- BaAg2Pd [Cmcm], (100) plane strained biaxially by +1.6%: HSE06 DOS within ~0.2 eV of EF 0.284 states/eV per atom
- Ti6RuRh [I4/mmm]: r2SCAN V/N 15.8 Å3/atom
- MnGa2Al6 [P-62m]: HSE06 formation enthalpy 0.10 eV atom⁻¹
- S [P3_221]: MACE-MPA-0+D3(BJ) (machine-learned potential) V/N 25.7 Å3/atom; vs observed: S (Fddd): volume = 26.15 Å³/atom (293 K, diffraction)